Cd2HgS3 (space group P3m1) by DFT-PBEsol → average volume per atom 25 Å³ per atom
TiSi2GeO8 (space group P-1) by DFT-r2SCAN → average volume per atom 9 Å³ per atom
CsLiNbO₆Ta (space group No. 160) by DFT (LDA) → average volume per atom 13 Å³ per atom
B2 RuTa by PET-OMAD-S (machine-learned potential) → average volume per atom 15 Å³ per atom; vs observed: volume = 16.19 Å³/atom (diffraction)
BaO₆SnTi₂ (space group No. 225) by DFT-PBEsol → average volume per atom 12 Å³ per atom
HgPb₂Te₃ (space group No. 44) by PET-OMat-S (machine-learned potential) → average volume per atom 35 Å³ per atom
Ge₃Ta₅ (space group No. 140), +1% uniaxial strain along [110] by DFT-PBE → average volume per atom 17 Å³ per atom
Cl₂Mg (space group No. 63) by DFT (LDA) → average volume per atom 26 Å³ per atom; vs observed: Cl2Mg (P-3m1): volume = 22.68 Å³/atom (diffraction)